Calculated properties

Task: estimate the PBEsol result for CoCu8 (I4/mmm) (on the lattice of CoNi8).
Answer: lowest zone-center optical phonon frequency (negative if imaginary) 178.4 1/cm

Task: estimate the PBEsol result for intermetallic Pd5Zn (P-62m, No. 189).
Answer: lowest zone-center optical phonon frequency (negative if imaginary) 92.18 1/cm, phonon-induced electrical resistivity parallel to the basal plane at 300 K 19.38 uOhm cm, ρc (phonon-limited, 300 K) 35.57 uOhm cm, electron-phonon coupling constant λ 0.233 and 300 K electron mean free path 7.051 nm

Q: What does r2SCAN+D3(BJ) give for ordered InSe0.25S0.75 (Cm, No. 8)?
A: The lowest zone-center optical phonon frequency (negative if imaginary) is 45.81 1/cm.

Q: What does SG4 give for Cs4BeSb2 (cesium beryllium antimonide) (R-3m, No. 166)?
A: The lowest zone-center optical phonon frequency (negative if imaginary) is 25.60 1/cm.

Task: estimate the PBEsol result for Cd4ZnSeTe4 (I-4m2) (-0.75% biaxial strain in the (001) plane).
Answer: lowest zone-center optical phonon frequency (negative if imaginary) 28.75 1/cm

Q: What does PBEsol give for intermetallic Ru3Ir2Ag (P3m1, No. 156)?
A: The lowest zone-center optical phonon frequency (negative if imaginary) is 57.75 1/cm, the phonon-induced electrical resistivity parallel to the basal plane at 300 K is 10.95 uOhm cm, the ρc (phonon-limited, 300 K) is 27.48 uOhm cm, the electron-phonon coupling constant λ is 0.563 and the 300 K electron mean free path is 4.842 nm.

Task: estimate the SOGGA result for infinite-layer CaCuO2 (+3% (100) biaxial strain).
Answer: lowest zone-center optical phonon frequency (negative if imaginary) -37.62 1/cm

Task: estimate the SevenNet-0+D3(BJ) (machine-learned potential) result for LiScSn2O6 (lithium scandium tin oxide) (R3, No. 146).
Answer: lowest zone-center optical phonon frequency (negative if imaginary) 161.3 1/cm

Q: What does PET-MAD-S 1.6 (machine-learned potential) give for Rh2Ni2Mg3In (Fmmm) (-1.5% biaxial strain in the (100) plane)?
A: The lowest zone-center optical phonon frequency (negative if imaginary) is 59.08 1/cm.

Task: estimate the EAM (force field) result for Pt5Au (P4/mmm).
Answer: lowest zone-center optical phonon frequency (negative if imaginary) 48.73 1/cm

Task: estimate the r2SCAN result for 4H-Ag (P63/mmc) (+2.4% uniaxial strain along [11-20]).
Answer: lowest zone-center optical phonon frequency (negative if imaginary) 48.30 1/cm

Task: estimate the HSE06 result for Ga5P4Sb (Imm2).
Answer: lowest zone-center optical phonon frequency (negative if imaginary) 64.42 1/cm

Task: estimate the PBEsol result for half-Heusler ZrCoBi.
Answer: lowest zone-center optical phonon frequency (negative if imaginary) 178.9 1/cm, orientation-averaged phonon thermal conductivity at 300 K 17.75 W m-1 K-1 and average κL at 300 K (isotopically pure) 18.09 W m-1 K-1
In the lab, it shows a thermal conductivity of 9 W/(m K) (polycrystal, 295 K, less the electrons' part).

Q: What does PBEsol give for ZnGa2SeSTe2 (P1) (-3% biaxial strain in the (100) plane)?
A: The lowest zone-center optical phonon frequency (negative if imaginary) is 64.77 1/cm.

Q: What does MACE-MPA-0 (machine-learned potential) give for SnGe (P-3m1) (at 2 GPa)?
A: The lowest zone-center optical phonon frequency (negative if imaginary) is 47.48 1/cm.

Q: What does PET-OMat-S+D3(BJ) (machine-learned potential) give for BeCd2STe2 (P63mc, No. 186)?
A: The lowest zone-center optical phonon frequency (negative if imaginary) is 13.78 1/cm.

Q: What does r2SCAN give for AgBS2 (Cc) (at 4 GPa)?
A: The lowest zone-center optical phonon frequency (negative if imaginary) is 52.08 1/cm, the mean clamped-ion dielectric constant is 6.729 and the long-wavelength index of refraction (isotropic average) is 2.594.

Task: estimate the r2SCAN result for ordered Ta0.5Nb0.5Co2Al3 (I4/mmm, No. 139) (biaxially strained by +1% in the (100) plane, cell otherwise fixed).
Answer: lowest zone-center optical phonon frequency (negative if imaginary) 115.5 1/cm

Task: estimate the rVV10 result for SbN9 (R-3, No. 148) (under an applied pressure of 6 GPa).
Answer: lowest zone-center optical phonon frequency (negative if imaginary) 78.39 1/cm

Q: What does r2SCAN give for AcScSeO6 (P312, No. 149)?
A: The lowest zone-center optical phonon frequency (negative if imaginary) is 81.04 1/cm, the mean clamped-ion dielectric constant is 3.783, the long-wavelength index of refraction (isotropic average) is 1.945 and the extraordinary minus ordinary refractive index is -0.101.

Q: What does PBEsol give for MgLaCu2P2 (magnesium lanthanum copper phosphide) (P-3m1, No. 164)?
A: The lowest zone-center optical phonon frequency (negative if imaginary) is 106.5 1/cm.

Q: What does vdW-DF2 give for YAlCO (P63mc, No. 186)?
A: The lowest zone-center optical phonon frequency (negative if imaginary) is 97.79 1/cm.

Task: estimate the PBEsol result for Sc2Hf2O5Se2 (I4/mmm, No. 139).
Answer: lowest zone-center optical phonon frequency (negative if imaginary) 50.14 1/cm

Q: What does GFN1-xTB (tight binding) give for tetradymite-type Bi2Se2Te (-1.5% (0001) biaxial strain)?
A: The lowest zone-center optical phonon frequency (negative if imaginary) is 51.34 1/cm.

Task: estimate the PBEsol result for In2SbTe (P4/mmm, No. 123).
Answer: lowest zone-center optical phonon frequency (negative if imaginary) 24.32 1/cm, phonon-induced electrical resistivity parallel to the basal plane at 300 K 19.75 uOhm cm, ρc (phonon-limited, 300 K) 18.03 uOhm cm, electron-phonon coupling constant λ 0.606 and 300 K electron mean free path 8.813 nm

Q: What does MACE-MPA-0 (machine-learned potential) give for BaLaCuO4 (barium lanthanum copper oxide) (I4mm, No. 107) (+2% (001) biaxial strain)?
A: The lowest zone-center optical phonon frequency (negative if imaginary) is 76.63 1/cm.

Task: estimate the r2SCAN result for delta-tungsten mononitride (P-6m2, No. 187) (+2.25% shear, axes [0001] and [1-100]).
Answer: lowest zone-center optical phonon frequency (negative if imaginary) 441.4 1/cm

Q: What does r2SCAN+D3(BJ) give for AcF2I (P-3m1, No. 164) (uniaxial strain ε = -0.8% along [1-100])?
A: The lowest zone-center optical phonon frequency (negative if imaginary) is 34.30 1/cm.

Task: estimate the HSE06 result for Y2MnCo2 (Immm) (remark: doubtful).
Answer: lowest zone-center optical phonon frequency (negative if imaginary) -202.3 1/cm

Q: What does r2SCAN give for KNaAsH (P3m1, No. 156)?
A: The lowest zone-center optical phonon frequency (negative if imaginary) is 62.18 1/cm, the mean clamped-ion dielectric constant is 4.627 and the long-wavelength index of refraction (isotropic average) is 2.151.

Q: What does r2SCAN give for GaScO3 (R3c)?
A: The lowest zone-center optical phonon frequency (negative if imaginary) is 175.0 1/cm, the orientation-averaged phonon thermal conductivity at 300 K is 9.790 W m-1 K-1, the 300 K lattice thermal conductivity (LTC) transverse to the c axis is 9.672 W m-1 K-1, the phonon thermal conductivity along the c-axis at 300 K is 10.03 W m-1 K-1 and the average κL at 300 K (isotopically pure) is 9.823 W m-1 K-1.

Task: estimate the PET-OMat-S (machine-learned potential) result for ordered Ag2ZnIn0.5Ga0.5 (Cmmm, No. 65).
Answer: lowest zone-center optical phonon frequency (negative if imaginary) 22.05 1/cm